{"formula": "N2TiV", "sg": "Pmm2", "case": "(010) biaxial strain, ε = +2%", "xc": "PET-MAD-S 1.6 (machine-learned potential)", "elastic strain energy [meV per atom]": 15.18, "average in-plane stress (tensile positive) [GPa]": 13.41}
{"formula": "GeHfO8Sn2", "sg": "Cmm2", "case": "uniaxial [100] strain of +1.5%", "xc": "DFT (r2SCAN)", "hole eff. mass (directional harmonic avg.) [m₀]": 1.589}
{"formula": "GeHfN8Si2Sn2", "sg": "Cm", "case": "uniaxial [001] strain of +0.8%", "xc": "DFT-PBEsol", "elastic strain energy [meV per atom]": 0.708, "longitudinal stress in uniaxial tension (+) or compression (−) [GPa]": 2.612}
{"formula": "S3TaTeW", "sg": "P3m1", "xc": "PBE+D3(BJ)", "E_f [eV per atom]": -0.83}
{"formula": "Al3As2P", "sg": "P3m1", "xc": "rSCAN", "E_f [eV per atom]": -0.68}
{"formula": "Al5C6Zr", "sg": "C2/m", "xc": "DFT (r2SCAN)", "shortest C–neighbor distance in the first coordination shell [Å]": 2.085, "distance from carbon to the furthest atom in its first coordination sphere [Å]": 2.247}
{"formula": "SSb2Te2", "case": "2D form", "xc": "PBE0@PBE", "remark": "doubtful", "E_vac − E_CBM [eV]": 4.41}
{"formula": "Mn2Ta", "sg": "P6_3/mmc", "case": "(10-10) biaxial strain, ε = -1%", "xc": "DFT-PBEsol", "remark": "doubtful", "magnetic moment [μ_B/atom]": 0.00}
{"formula": "GeSiTi2", "sg": "Pmmm", "case": "(001) biaxial strain, ε = -0.5%", "xc": "DFT-PBE", "unit-cell edge length a [Å]": 3.644, "lattice parameter b [Å]": 3.764, "lattice parameter c [Å]": 4.494, "crystallographic density Dx [g cm⁻³]": 5.292, "mean nearest-neighbour (NN) spacing [Å]": 2.619, "shortest Ge–neighbor distance in the first coordination shell [Å]": 2.619}
{"formula": "NiAuIn2", "sg": "P2/m", "case": "+1.5% biaxial strain in the (100) plane", "xc": "DFT-PBE", "V/N [Å3/atom]": 20.8}
{"formula": "CdHg2Zn3O6", "sg": "Cm", "case": "-1.5% biaxial strain in the (100) plane", "xc": "DFT (LDA)", "elastic strain energy [meV per atom]": 2.138, "average in-plane stress (tensile positive) [GPa]": -1.641}
{"formula": "HgSeTeZn", "sg": "P3m1", "xc": "PET-OMat-S (machine-learned potential)", "remark": "without LO-TO splitting", "maximum zone-center phonon frequency (no LO-TO splitting) [cm-1]": 162}
{"formula": "Ge2NiPt", "sg": "Pmc2_1", "case": "(001) biaxial strain, ε = -2.4%", "xc": "DFT-PBE", "V/N [Å3/atom]": 15.0}
{"formula": "MnO4Ti", "sg": "Cmmm", "case": "(100) biaxial strain, ε = +2.4%", "xc": "LAK", "max. atomic spin moment ms [μB]": 2.825}
{"formula": "GeO7Sc2Si", "sg": "Cm", "case": "under 8 GPa", "xc": "rigid-ion Morse (force field)", "V/N [Å3/atom]": 11.6}
{"formula": "Ni3Sb4Zr3", "sg": "I-43d", "case": "under 2.5 GPa", "measured": "Ni3Sb4Zr3 (I-43d) at ambient pressure: volume = 18.60 Å³/atom (295 K, diffraction)", "xc": "DFT-PBEsol", "V/N [Å3/atom]": 18.0}
{"formula": "AsBiS3", "case": "2D form", "xc": "PBE+D3(BJ)", "ionization potential (IP) [eV]": 5.81}
{"formula": "GeI2La2", "sg": "R-3m", "xc": "MACE-MPA-0+D3(BJ) (machine-learned potential)", "K0 [GPa]": 26}
{"formula": "tetragonal barium titanate", "sg": "P4mm", "case": "(001) biaxial strain, ε = +1.5%", "measured": "unstrained BaTiO3 (P4mm): highest zone-centre phonon = 515 cm⁻¹ (single crystal, Raman)", "xc": "PET-OMAD-S (machine-learned potential)", "remark": "without LO-TO splitting", "maximum zone-center phonon frequency (no LO-TO splitting) [cm-1]": 495}
{"formula": "WVO4", "sg": "P21/c", "xc": "DFT-PBE", "E_f [eV per atom]": -2.14}
{"formula": "AgBiF4", "sg": "R-3m", "xc": "DFT (LDA)", "modulus of rigidity (Hill average) [GPa]": 24.84, "Young's modulus E in the Hill approximation [GPa]": 67.85, "second-order elastic constant C11 [GPa]": 150.4, "second-order elastic constant C12 [GPa]": 79.85, "second-order elastic constant C13 [GPa]": 60.29}
{"formula": "CoRuSi4", "sg": "R-3m", "case": "under 10 GPa", "xc": "MACE-MPA-0 (machine-learned potential)", "V/N [Å3/atom]": 13.3}
{"formula": "Ru3SiGe4", "sg": "P3m1", "xc": "optB88-vdW", "remark": "doubtful: it includes the strain energy of another functional's geometry", "E_f [eV per atom]": 0.17}
{"formula": "alpha-zirconium nitride chloride", "sg": "Pmmn", "measured": "ZrNCl (R-3m): highest zone-centre phonon = 605 cm⁻¹ (Raman scattering)", "xc": "PBE+D3(BJ)", "remark": "without LO-TO splitting", "maximum zone-center phonon frequency (no LO-TO splitting) [cm-1]": 646}
{"formula": "AlGaS6Sc2", "sg": "R3", "case": "uniaxial [0001] strain of +1%", "xc": "B3LYP", "theoretical smallest valence-to-conduction band gap at the same k-point [eV]": 3.245}
{"formula": "Ga4S2SeTe", "sg": "P3m1", "xc": "DFT (r2SCAN)", "hole eff. mass (directional harmonic avg.) [m₀]": 0.274}
{"formula": "S4TaW", "sg": "P-6m2", "xc": "DFT (r2SCAN)", "DOS near EF (about ±0.2 eV) [states/eV per atom]": 0.398}
{"formula": "Al4PSbAs2", "sg": "I-4", "xc": "PBE0", "theoretical band gap Eg [eV]": 2.36}
{"formula": "B20 manganese monosilicide", "sg": "P2_13", "measured": "saturation moment per atom = 0.2 μB (below Curie temperature)", "xc": "revTPSS", "magnetic moment [μ_B/atom]": 0.50}
{"formula": "Ba2TiZrO6", "sg": "P4/mmm", "xc": "DFT-PBEsol", "E_f [eV per atom]": -3.27}
{"formula": "Al2CrN3", "sg": "Pmmn", "xc": "MACE-MPA-0 (machine-learned potential)", "remark": "not the ground state", "lowest zone-center optical phonon frequency (negative if imaginary) [cm-1]": 110.4}
{"formula": "SnZrS2", "sg": "R-3m", "xc": "DFT (r2SCAN)", "DOS near EF (about ±0.2 eV) [states/eV per atom]": 0.529, "average Fermi velocity [10⁵ m/s]": 5.788}